crystal  space group  system  theory  volume [Å³/atom]  lab value
FeCuB₂  #44  -  OFR2  9.1  -
Sr₂Ag₂NiO₂Se₂  #139  -  PBEsol  17.4  -
W2RuAg  Cmmm  -  rSCAN  15.2  -
1T-hafnium(IV) selenide  #164  (0001) plane strained biaxially by -0.75%  r2SCAN+D3(BJ)  24.8  -
Ga2AlNP2  Imm2  -  N12  16.3  -
Cs₂KMoCl₆  #225  -  PBEsol  30.7  -
InSnF₅  #71  (001) plane strained biaxially by -1.5%  r2SCAN+SOC  20.0  -
AgLiTe  #62  -  PET-OMat-S (machine-learned potential)  24.3  -
MgBeHg₂Te₄  #121  -  PET-OMat-S (machine-learned potential)  32.1  -
IrPdHf₂  #225  -  PET-MAD-S 1.6 (machine-learned potential)  17.7  -
HfSi2  P6422  -  PBEsol  15.8  HfSi2 (Cmcm): volume = 16.23 Å³/atom (diffraction)
CdHgS₂  #115  at a pressure of 4 GPa  HSE06  24.3  -
cubic titanium(IV) carbide  -  uniaxial [111] strain of +2%  WC  10.1  unstrained TiC (Fm-3m): volume = 10.13 Å³/atom (diffraction)
marcasite-type ruthenium dinitride  -  at a pressure of 3 GPa  r2SCAN  8.9  -
Sc₂TiInO  #123  -  r2SCAN  16.7  -
alpha-Ti  P63/mmc  +1.2% biaxial strain in the (10-10) plane  GFN1-xTB (tight binding)  18.5  unstrained Ti (P63/mmc): volume = 17.64 Å³/atom (diffraction)